First-principles data

ZnBeTe2 (space group Cm) was studied in r2SCAN and r2SCAN+rVV10, where its static dielectric constant κ equals 9.3.

AgMg2InSe4 (space group I-42m) was studied in r2SCAN and r2SCAN+rVV10, where its static dielectric constant κ equals 8.1.

Within r2SCAN, RhNbO4 (space group I4_1md) is found to have a static dielectric constant κ of 40.3.

SrIrF6 (space group Fm-3m) was studied in r2SCAN and HSE06 (remark: has imaginary modes), where its static dielectric constant κ equals 3.9.

α-SrCN2 was studied in r2SCAN, where its static dielectric constant κ equals 7.4.

Within r2SCAN, tetragonal KSbF6 (space group P4_2/mcm) (remark: has imaginary modes) is found to have a static dielectric constant κ of 5.9.

Within r2SCAN, SrYCuS3 (space group Cmcm) is found to have a static dielectric constant κ of 14.3.

Within r2SCAN, SrBiO3 (space group C2/c) is found to have a static dielectric constant κ of 26.5.

Within r2SCAN and HSE06, SrAgF4 (space group C2/m) is found to have a static dielectric constant κ of 6.3.

SrPdWO6 (space group P312) was studied in r2SCAN, where its static dielectric constant κ equals 15.4.

Rb2PtS2 (space group Immm) was studied in r2SCAN and r2SCAN+rVV10, where its static dielectric constant κ equals 7.8.

Ag2HgSI2 (space group Cmc21) was studied in r2SCAN and r2SCAN+rVV10, where its static dielectric constant κ equals 8.9.

Within r2SCAN, NaCaBe2(BO3)2F (space group Cc) is found to have a static dielectric constant κ of 7.6.

SrGeV2O8 (space group C2/c) was studied in r2SCAN, where its static dielectric constant κ equals 9.4.

BaAg2SnTe3S (space group P1) was studied in r2SCAN and r2SCAN+rVV10, where its static dielectric constant κ equals 14.5.

BaSrSeS (space group R3m) was studied in r2SCAN and r2SCAN+rVV10, where its static dielectric constant κ equals 11.3.

Within r2SCAN, AgMgGaF6 (space group P-31c) is found to have a static dielectric constant κ of 5.6.

Within r2SCAN and r2SCAN+rVV10, Sr2OSe (space group P4/nmm) is found to have a static dielectric constant κ of 14.0.

BaAgB3S6 (space group Cc) was studied in r2SCAN, where its static dielectric constant κ equals 7.2.

Within r2SCAN+rVV10 and HSE06, C4H7CuNO5 (space group P2_1/c) is found to have a static dielectric constant κ of 3.9.

Within r2SCAN and r2SCAN+rVV10, K2Pb3(CO3)3F2 (space group P6_3/mmc) is found to have a static dielectric constant κ of 24.8.

Within r2SCAN+U and HSE06, VAs2O7 (space group P2_1) is found to have a static dielectric constant κ of 12.7.

T′-phase Sm2CuO4 was studied in r2SCAN and HSE06, where its static dielectric constant κ equals 16.6. Experimentally, it has a static permittivity of 19.5 (single crystal, in the basal plane, 300 K, infrared reflectance).

Within r2SCAN, Y3InO6 (space group R-3) is found to have a static dielectric constant κ of 11.6.

FeSeO4 (space group Cmcm) was studied in r2SCAN+U and HSE06, where its static dielectric constant κ equals 7.5.

Within r2SCAN+U and HSE06, MnScF7 (space group P2_1) is found to have a static dielectric constant κ of 9.7.

Tl3SbS3 (space group R3m) was studied in r2SCAN and r2SCAN+rVV10, where its static dielectric constant κ equals 21.8.

Within r2SCAN and r2SCAN+rVV10, TlTmSe2 (space group R-3m) is found to have a static dielectric constant κ of 21.0.

Within r2SCAN+U and HSE06, Mg14MnFeO16 (space group Pmmm) is found to have a static dielectric constant κ of 10.7.

Within r2SCAN and HSE06, K2Sm2IrO7 (space group R-3c) is found to have a static dielectric constant κ of 14.1.

SrCaTi2Ge2O10 (space group P2_1) was studied in r2SCAN, where its static dielectric constant κ equals 28.4.

Within r2SCAN, Mg3Al14O24 (space group Cm) is found to have a static dielectric constant κ of 8.3.